Computed values

When VNb2Mn3 (#123) (fixed TaNb2Mn3 cell) is calculated with PBEsol, the minimum optical phonon frequency ω_min at the Γ point (imaginary modes negative) is 92.76 cm-1. When wurtzite AlN (P63mc) is calculated with PBEsol, the minimum optical phonon frequency ω_min at the Γ point (imaginary modes negative) is 235.4 cm-1, the lattice thermal conductivity at room temperature, averaged over x, y and z is 311.4 W/m·K, the κph(300 K) perpendicular to the c axis is 322.1 W/m·K, the phonon thermal conductivity along the c-axis at room temperature is 290.0 W/m·K and the κl,avg (300 K, no isotope scattering) is 311.8 W/m·K. In the lab, it shows a thermal conductivity of 180 W/(m K) (wurtzite, ceramic), a thermal conductivity of 285 W/(m K) (hexagonal) and a thermal conductivity of 285 W/(m K) (295 K). We ran LDA on Bi4P2S3 (#164) and found that its minimum optical phonon frequency ω_min at the Γ point (imaginary modes negative) is 25.42 cm-1. We ran r2SCAN on NaICl2 (C2/c) and found that its minimum optical phonon frequency ω_min at the Γ point (imaginary modes negative) is 29.11 cm-1. When TiTa3Nb2N6 (#155) is calculated with PET-OMat-S (machine-learned potential), the minimum optical phonon frequency ω_min at the Γ point (imaginary modes negative) is 160.4 cm-1. We ran r2SCAN on AgMn2InTe4 (#121) (-1.5% (001) biaxial strain) and found that its minimum optical phonon frequency ω_min at the Γ point (imaginary modes negative) is 36.82 cm-1. We ran r2SCAN on NbSiAs (#129) (fixed NbSiSb cell) and found that its minimum optical phonon frequency ω_min at the Γ point (imaginary modes negative) is 87.86 cm-1. We ran r2SCAN on CdHfO3 (R-3) and found that its minimum optical phonon frequency ω_min at the Γ point (imaginary modes negative) is 105.9 cm-1. We ran r2SCAN on TaW4 (R-3m) and found that its minimum optical phonon frequency ω_min at the Γ point (imaginary modes negative) is 167.0 cm-1. We ran LDA on In2BAlSb4 (#6) and found that its minimum optical phonon frequency ω_min at the Γ point (imaginary modes negative) is 22.05 cm-1. When Sc2HfInC (#123) (under uniaxial strain of +1% in the [110] direction) is calculated with PBEsol, the minimum optical phonon frequency ω_min at the Γ point (imaginary modes negative) is 119.5 cm-1. We ran HSE06 on SrIn2PbCl6 (R3) and found that its minimum optical phonon frequency ω_min at the Γ point (imaginary modes negative) is 32.63 cm-1.